DFT results

## rock-salt HfN (space group Fm-3m)
r2SCAN+rVV10 results
volume per atom: 11.5 Å³ per atom
measured: volume 11.53 Å³/atom (diffraction)

## YSc3O6 (space group R3), +1.6% uniaxial deformation along [0001]
PBEsol results
calculated E_gap: 4.26 eV

## In2GaAlSe6 (space group P-6m2)
MACE-MPA-0 (machine-learned potential) results
single-crystal elastic constant C44: 22.46 GPa
Poisson's ratio (Voigt–Reuss–Hill average): 0.391
longitudinal sound velocity vl (polycrystalline): 3.793 km s⁻¹
transverse sound velocity vt of the polycrystalline aggregate: 1.606 km s⁻¹
Debye temperature from elastic constants: 184.3 K

## hcp Co, biaxially strained by +1.2% in the (0001) plane
LDA results
DOS near EF (about ±0.2 eV): 0.915 states/eV per atom
spin polarization P close to the Fermi level: -50.66 %
largest local spin magnetic moment μ_spin: 1.577 μ_B
measured: unstrained Co (P63/mmc): ordered moment 1.71 μB (powder, for Co)

## Cd2ZnS2Se (space group Imm2), biaxially strained by -1.6% in the (010) plane
PBE results
remark: without LO-TO splitting
highest-frequency Γ mode without LO–TO splitting: 286 1/cm

## orthorhombic WSnO4, biaxially strained by +1% in the (100) plane
PBEsol results
lattice constant a: 5.548 Å
cell parameter along the b axis: 11.86 Å
unit-cell parameter c: 5.031 Å
theoretical density: 7.353 g/cc
average distance from each atom to its closest neighbor: 1.916 Å
shortest Sn–neighbor distance in the first coordination shell: 2.198 Å
measured: WSnO4 (Pnna): a = 5.627, b = 11.649, c = 4.997 Å (diffraction, on the paper's own axes)

## Sc4TiN4P (space group Cm), (100) in-plane biaxial strain of -4.5%, no out-of-plane cell relaxation
PBEsol results
average distance from each atom to its closest neighbor: 2.135 Å
shortest Sc–neighbor distance in the first coordination shell: 2.078 Å
longest Sc–neighbour distance in the first coordination sphere: 2.430 Å

## 4H-Au (space group P63/mmc), +1.5% uniaxial strain along [0001]
PBEsol results
average lateral strain: -0.554 %

## Sr2HfRuO6 (space group P4/mmm), -2.4% biaxial strain in the (100) plane
PBE results
remark: doubtful
DOS near EF (about ±0.2 eV): 0.384 states/eV per atom
largest local spin magnetic moment μ_spin: 0.456 μ_B
E_strain: 17.96 meV atom⁻¹

## LaScTiBiO6 (space group Pm), at p = 6 GPa
PBEsol results
remark: doubtful
DOS near EF (about ±0.2 eV): 0.043 states/eV per atom

## Ni4GeSi3 (space group P21)
SevenNet-l3i5 (machine-learned potential) results
min. optical phonon freq. at Γ (imag. as negative): 59.04 1/cm

## SrTiO3 (space group P4/mbm), biaxially strained by -1.6% in the (110) plane
PBEsol results
E_strain: 8.123 meV atom⁻¹
avg. in-plane stress (+ = tension): -6.814 GPa

## CdZn3S4 (space group Pm)
HSE06 results
calculated E_gap: 3.04 eV
measured: Cd0.25Zn0.75S (alloy, P63mc): band gap 3.2 eV (film, optical absorption)

## CdZn2STe2 (space group Cm)
Stillinger-Weber (force field) results
remark: without LO-TO splitting
highest-frequency Γ mode without LO–TO splitting: 417 1/cm

## AlBN2 (space group P-4m2), +2.4% [100]/[001] shear strain
PET-MAD-S 1.6+D3(BJ) (machine-learned potential) results
E_strain: 3.240 meV atom⁻¹
stress in shear: 5.391 GPa

## Al2O3 (space group R3m), +2.4% [0001] uniaxial strain, lateral dimensions fixed
PBE results
total (electronic + ionic) dielectric constant: 19.8
measured: unstrained Al2O3 (phase not stated): static permittivity 9.4 (at 0.1 GHz)